r²SCAN+rVV10 run on Ba₃Ag₂Zn₂Sb₄ [P3̄m1, #164] finished: shear modulus = 24.3 GPa, modulus of elasticity = 62.1 GPa, Poisson coefficient = 0.28, calculated density = 6.21 g/cm3, hydrostatic bulk modulus = 45.1 GPa, universal anisotropy factor A_U = 0.55
r²SCAN+rVV10 run on ZrSnS₃ [P2₁/m, #11] finished: shear modulus = 18.3 GPa, modulus of elasticity = 46.5 GPa, Poisson coefficient = 0.27, calculated density = 4.23 g/cm3, hydrostatic bulk modulus = 29.5 GPa, universal anisotropy factor A_U = 2.2 [lab value: ZrSnS3 (orthorhombic, Pnma): density = 4.302 g/cm³ (calculated from X-ray cell)]
DFT-r2SCAN run on ZrRuIrAl [F4̄3m, #216] finished: shear modulus = 120 GPa, modulus of elasticity = 304 GPa, Poisson coefficient = 0.27, calculated density = 11 g/cm3, hydrostatic bulk modulus = 221 GPa, universal anisotropy factor A_U = 0.01
DFT-r2SCAN run on SrRu2GeAs [I4mm] finished: shear modulus = 59.4 GPa, modulus of elasticity = 146 GPa, Poisson coefficient = 0.23, calculated density = 7.56 g/cm3, hydrostatic bulk modulus = 82.1 GPa, universal anisotropy factor A_U = 0.69
DFT-r2SCAN run on MoRh4Pt4 [I4/mmm] finished: shear modulus = 137 GPa, modulus of elasticity = 353 GPa, Poisson coefficient = 0.29, calculated density = 16.4 g/cm3, hydrostatic bulk modulus = 284 GPa, universal anisotropy factor A_U = 0.28
r²SCAN+rVV10 run on Y3Bi2S [P-3m1] finished: shear modulus = 42.9 GPa, modulus of elasticity = 107 GPa, Poisson coefficient = 0.25, calculated density = 7.22 g/cm3, hydrostatic bulk modulus = 69.9 GPa, universal anisotropy factor A_U = 1.0
DFT-r2SCAN run on Hf2ZrB6 [P6/mmm] finished: shear modulus = 249 GPa, modulus of elasticity = 561 GPa, Poisson coefficient = 0.13, calculated density = 9.45 g/cm3, hydrostatic bulk modulus = 251 GPa, universal anisotropy factor A_U = 0.14
DFT-r2SCAN run on Y2PtSn2 [C2/m] finished: shear modulus = 41.7 GPa, modulus of elasticity = 108 GPa, Poisson coefficient = 0.30, calculated density = 8.35 g/cm3, hydrostatic bulk modulus = 88.8 GPa, universal anisotropy factor A_U = 0.39
DFT-r2SCAN run on Fe₂CoSn [F4̄3m, #216] finished: shear modulus = 59.8 GPa, modulus of elasticity = 159 GPa, Poisson coefficient = 0.33, calculated density = 9.03 g/cm3, hydrostatic bulk modulus = 154 GPa, universal anisotropy factor A_U = 2.9
r²SCAN+rVV10 run on CsRbSe₃ [Cmc2₁, #36] finished: shear modulus = 9.1 GPa, modulus of elasticity = 23.2 GPa, Poisson coefficient = 0.27, calculated density = 4.33 g/cm3, hydrostatic bulk modulus = 16.7 GPa, universal anisotropy factor A_U = 0.21
DFT-r2SCAN run on Ta₂FeAl₃ [P6₃/mmc, #194] finished: shear modulus = 124 GPa, modulus of elasticity = 299 GPa, Poisson coefficient = 0.21, calculated density = 9.29 g/cm3, hydrostatic bulk modulus = 172 GPa, universal anisotropy factor A_U = 0.00
DFT-r2SCAN run on Hf₇SiO₁₆ [P1̄, #2] finished: shear modulus = 79.0 GPa, modulus of elasticity = 204 GPa, Poisson coefficient = 0.29, calculated density = 9.44 g/cm3, hydrostatic bulk modulus = 148 GPa, universal anisotropy factor A_U = 1.4
DFT-r2SCAN run on delta-Ti₃Hg finished: shear modulus = 41.2 GPa, modulus of elasticity = 110 GPa, Poisson coefficient = 0.34, calculated density = 7.94 g/cm3, hydrostatic bulk modulus = 115 GPa, universal anisotropy factor A_U = 5.3
DFT-r2SCAN run on CaPd5In2 [I4/mmm] finished: shear modulus = 33.9 GPa, modulus of elasticity = 92.5 GPa, Poisson coefficient = 0.36, calculated density = 9.54 g/cm3, hydrostatic bulk modulus = 113 GPa, universal anisotropy factor A_U = 2.8
DFT-r2SCAN run on Er-123 (Ba₂ErCu₃O₇) finished: shear modulus = 65.9 GPa, modulus of elasticity = 169 GPa, Poisson coefficient = 0.28, calculated density = 7.25 g/cm3, hydrostatic bulk modulus = 121 GPa, universal anisotropy factor A_U = 0.55
DFT-r2SCAN run on LaHfPt [P4/nmm] finished: shear modulus = 26.5 GPa, modulus of elasticity = 72.9 GPa, Poisson coefficient = 0.37, calculated density = 11.2 g/cm3, hydrostatic bulk modulus = 96.2 GPa, universal anisotropy factor A_U = 1.4
DFT-r2SCAN run on Zr₂N₂Se [P6₃/mmc, #194] finished: shear modulus = 76.0 GPa, modulus of elasticity = 197 GPa, Poisson coefficient = 0.29, calculated density = 6.27 g/cm3, hydrostatic bulk modulus = 160 GPa, universal anisotropy factor A_U = 0.10
r²SCAN+rVV10 run on Ca₂SnS₄ [Cmmm, #65] finished: shear modulus = 30.8 GPa, modulus of elasticity = 76.1 GPa, Poisson coefficient = 0.24, calculated density = 3.12 g/cm3, hydrostatic bulk modulus = 47.3 GPa, universal anisotropy factor A_U = 0.29 [lab value: Ca2SnS4 (orthorhombic, Pnma): density = 2.9256 g/cm³ (calculated from X-ray cell)]
DFT-r2SCAN run on Pb₂Cu₇(AsO₄)₆ [P1̄, #2] finished: shear modulus = 40.1 GPa, modulus of elasticity = 105 GPa, Poisson coefficient = 0.30, calculated density = 5.77 g/cm3, hydrostatic bulk modulus = 87.3 GPa, universal anisotropy factor A_U = 0.44
DFT-r2SCAN run on Ho₂O₃ [C2/m, #12] finished: shear modulus = 73.8 GPa, modulus of elasticity = 193 GPa, Poisson coefficient = 0.31, calculated density = 9.36 g/cm3, hydrostatic bulk modulus = 162 GPa, universal anisotropy factor A_U = 0.84 [lab value: Ho2O3 (Ia-3): Young's modulus = 169.4 GPa (polycrystal, sonic resonance), Poisson's ratio = 0.29 (ceramic, 298 K, extrapolated to zero porosity), density = 8.4 g/cm³ (298 K); Ho2O3 (Mn2O3 type, Ia-3): shear modulus = 65.64 GPa (polycrystal, 298 K, resonance), bulk modulus = 134.68 GPa (polycrystal, 298 K, adiabatic, resonance)]
DFT-r2SCAN run on Fe₆CoRh [P4/mmm, #123] finished: shear modulus = 92.0 GPa, modulus of elasticity = 239 GPa, Poisson coefficient = 0.30, calculated density = 8.57 g/cm3, hydrostatic bulk modulus = 200 GPa, universal anisotropy factor A_U = 0.35
DFT-r2SCAN run on TiFeIn₅ [P4/mmm, #123] finished: shear modulus = 31.4 GPa, modulus of elasticity = 81.9 GPa, Poisson coefficient = 0.31, calculated density = 7.74 g/cm3, hydrostatic bulk modulus = 69.6 GPa, universal anisotropy factor A_U = 0.20
DFT-r2SCAN run on W₄MoCr₅ [P4/mmm, #123] finished: shear modulus = 139 GPa, modulus of elasticity = 359 GPa, Poisson coefficient = 0.29, calculated density = 13.3 g/cm3, hydrostatic bulk modulus = 283 GPa, universal anisotropy factor A_U = 0.25
DFT-r2SCAN run on TiAuZn [P6₃/mmc, #194] finished: shear modulus = 49.6 GPa, modulus of elasticity = 132 GPa, Poisson coefficient = 0.33, calculated density = 10.8 g/cm3, hydrostatic bulk modulus = 127 GPa, universal anisotropy factor A_U = 0.96
DFT-r2SCAN run on ScCoSi₂ [Pnma, #62] finished: shear modulus = 103 GPa, modulus of elasticity = 251 GPa, Poisson coefficient = 0.22, calculated density = 4.81 g/cm3, hydrostatic bulk modulus = 149 GPa, universal anisotropy factor A_U = 0.17
DFT-r2SCAN run on Mg2Ag3Ga [P2/m] finished: shear modulus = 24.3 GPa, modulus of elasticity = 65.7 GPa, Poisson coefficient = 0.35, calculated density = 7.00 g/cm3, hydrostatic bulk modulus = 74.5 GPa, universal anisotropy factor A_U = 4.8
DFT-r2SCAN run on FeRh4Pt [P4/mmm] finished: shear modulus = 126 GPa, modulus of elasticity = 323 GPa, Poisson coefficient = 0.29, calculated density = 13.3 g/cm3, hydrostatic bulk modulus = 253 GPa, universal anisotropy factor A_U = 0.39
DFT-r2SCAN run on NbRuB [Pmma, #51] finished: shear modulus = 147 GPa, modulus of elasticity = 376 GPa, Poisson coefficient = 0.28, calculated density = 9.32 g/cm3, hydrostatic bulk modulus = 288 GPa, universal anisotropy factor A_U = 1.1
DFT-r2SCAN run on GeNb2O6 [Cc] finished: shear modulus = 61.3 GPa, modulus of elasticity = 155 GPa, Poisson coefficient = 0.27, calculated density = 5.14 g/cm3, hydrostatic bulk modulus = 109 GPa, universal anisotropy factor A_U = 0.30
DFT-r2SCAN run on BaMg₂IrZn [P4/mmm, #123] finished: shear modulus = 20.7 GPa, modulus of elasticity = 55.3 GPa, Poisson coefficient = 0.34, calculated density = 5.79 g/cm3, hydrostatic bulk modulus = 56.5 GPa, universal anisotropy factor A_U = 5.0
DFT-r2SCAN run on Ti2NiP2 [P63/mmc] finished: shear modulus = 82.2 GPa, modulus of elasticity = 212 GPa, Poisson coefficient = 0.29, calculated density = 5.17 g/cm3, hydrostatic bulk modulus = 159 GPa, universal anisotropy factor A_U = 0.31
DFT-r2SCAN run on AgCrSe₂ [R3̄m, #166] finished: shear modulus = 19.9 GPa, modulus of elasticity = 55.0 GPa, Poisson coefficient = 0.38, calculated density = 6.63 g/cm3, hydrostatic bulk modulus = 75.7 GPa, universal anisotropy factor A_U = 2.9 [lab value: AgCrSe2 (R3m): bulk modulus = 57.8 GPa (roughly, at room temperature, from ultrasonic speeds of sound)]